Calculated properties

## Zr2PH2 (P-3m1)
r²SCAN results
magnetization M: 0.0 Bohr magnetons per atom

## SrMgBe2H8 (P-3)
r2SCAN+rVV10 results
cell volume per atom: 10 Å^3/atom

## Li2Se (P4/nmm)
r²SCAN results
theoretical density: 3.03 g/cc
energy above the convex hull of competing phases: 78 meV per atom
cohesive energy (E_coh): 3.25 eV atom⁻¹
experiment: Li2Se (Fm-3m): cohesive energy 3.34 eV per atom (heats of formation); Li2Se (fluorite, Fm-3m): density 2.83 g/cm³ (X-ray)

## β-GaS (P63/mmc)
r2SCAN+rVV10 results
magnetization M: 0.0 Bohr magnetons per atom

## Rb2HgCdBr6 (Fm-3m)
r2SCAN+rVV10 results
formation energy: -1.3 eV atom⁻¹

## WTcIr2 (Pmm2)
PBEsol results
intrinsic resistivity at 300 K: 9 μΩ-cm

## zircon ScVO4
HSE06 results
calculated lowest direct bandgap: 4.16 eV
experiment: optical gap 3.49 eV (77 K, lowest band of the luminescence excitation spectrum)

## TlSnBrF2 (Ima2)
r2SCAN+rVV10 results
cell volume per atom: 24 Å^3/atom

## PbSnTe4 (P3m1), compare: mixture
RPBE results
DFT-RPBE band gap energy Eg: 0.00 eV

## ScAlSi (Cmcm)
r2SCAN, from the optical spectrum results
plasma frequency of the conduction electrons: 4.18 eV

## Li6BaPd2 (P6/mmm)
r²SCAN results
cell volume per atom: 20 Å^3/atom

## BaPtP (P-6m2)
PBEsol results
electrical resistivity of a square nanowire 8 nm wide at room temperature: 41.4 μΩ-cm

## CaLa2O3Te (C2/m)
r²SCAN results
theoretical density: 5.69 g/cc
cohesive energy (E_coh): 6.18 eV atom⁻¹

## Ti2Ta (P6/mmm)
PBEsol, quasi-harmonic to first order results
direction-averaged linear CTE at room temperature from PBEsol: 8.2 ×10⁻⁶ K⁻¹
linear thermal expansivity α averaged from 300 K to 1000 K using the PBEsol functional: 8.8 ×10⁻⁶ K⁻¹
GGA-PBEsol mean Grüneisen coefficient at room temperature: 1.50

## KAg2P (I4/mmm)
r2SCAN+rVV10 results
frequency of the lowest Γ-point optical mode: 38 cm-1
highest Γ-point phonon frequency including LO–TO splitting: 311 cm-1

## KIrH4 (P4/mmm)
r²SCAN results
maximum phonon frequency ω_max at the Gamma point (no NAC): 2126 cm-1
minimum optical vibrational frequency: -692 cm-1